DFT results

post-perovskite Ga2O3; PBE+D4; calculated smallest direct gap 1.486 eV [experiment: Ga2O3 (β, C2/m): smallest direct gap = 4.9 eV (ARPES)]
seifertite (SiO2); r2SCANh; calculated smallest direct gap 7.562 eV [experiment: SiO2 (P42/mnm): optical gap = 8.75 eV (single crystal, 290 K, optical absorption threshold)]